DFT results

γ'-MoC, constrained to the MoN lattice / PBE / density of states within about 0.2 eV of the Fermi energy: 0.321 states/eV per atom
NaAuC<sub>2</sub>N<sub>2</sub> (space group R-3), under an applied pressure of 5 GPa / r2SCAN / a: 6.024 Å / lattice parameter c: 25.42 Å / density ρ: 5.089 g/cm³ / mean nearest-neighbour (NN) spacing: 1.501 Å / distance from sodium to the closest atom in its first coordination shell: 2.355 Å / maximum first-shell Na–neighbour separation r<sub>max</sub>: 2.423 Å
In2Ga5P7 (space group R3m) / PBE / calculated lowest direct bandgap: 0.793 eV
cubic ZrO<sub>2</sub>, under an applied pressure of 3 GPa / PBEsol / electron effective mass m*: 0.78 mₑ
BN (space group Fmm2), +2% uniaxial strain along [010], other dimensions held / GFN1-xTB (tight binding) / strain energy per atom: 0.113 meV per atom / applied uniaxial stress (σ > 0 for tension): 0.184 GPa
CuPt-ordered GaAlAs<sub>2</sub> (space group R3m) / r2SCAN+rVV10 / calculated lowest direct bandgap: 1.300 eV
Co2InSn (space group P4mm), at 4 GPa / LDA / total magnetic moment per atom: 0.42 μB/atom
ScAlO<sub>3</sub> (space group C2/c), under an applied pressure of 4 GPa / rigid-ion Morse (force field) / mean atomic volume: 9.6 Å³ per atom; vs experiment: ScAlO3 (Pnma) at ambient pressure: volume 9.30 Å³/atom (293 K, diffraction)
LiScZn<sub>4</sub>Ge<sub>4</sub> (space group P4mm) / optB88-vdW / density of states within about 0.2 eV of the Fermi energy: 0.339 states/eV per atom
MnBi<sub>2</sub>VO<sub>6</sub> (space group C2/c) / PBE+U / max. atomic spin moment m<sub>s</sub>: 3.940 μB
B<sub>8</sub>N<sub>7</sub>P (space group Fmm2) / PBE0@PBE / calculated lowest direct bandgap: 3.899 eV
MoGeSi (space group Pnma), under biaxial strain of +2.4% in the (001) plane / PBEsol / a: 6.348 Å / b: 3.445 Å / lattice parameter c: 8.396 Å / density ρ: 7.114 g/cm³ / mean nearest-neighbour (NN) spacing: 2.552 Å / maximum first-shell Ge–neighbour separation r<sub>max</sub>: 3.022 Å
W<sub>2</sub>S<sub>3</sub>Se (space group P3m1), under biaxial strain of +2.4% in the (0001) plane / MACE-MPA-0+D3(BJ) (machine-learned potential) / strain energy per atom: 17.31 meV per atom / mean in-plane stress σ<sub>∥</sub> (positive = tensile): 5.916 GPa
Sb<sub>2</sub>Te<sub>3</sub> (space group Immm), under an applied pressure of 2 GPa / PBE+D3(BJ) / calculated bandgap energy: 0.00 eV; vs experiment: Sb2Te3 (phase not stated) at ambient pressure: band gap 0.3 eV (thermal gap, slowly crystallized samples; zero gap also reported)
MgV<sub>2</sub>O<sub>6</sub> (space group C2/m) / PBEsol / hole effective mass (harmonic mean over directions): 3.392 mₑ
MgGeN<sub>2</sub> (space group R3m) / WC (remark: doubtful: the gap is so narrow that the bands may be crossed or inverted) / calculated bandgap energy: 0.08 eV; vs experiment: MgGeN2 (Pna21): band gap 4.28 eV (film, optical transmittance)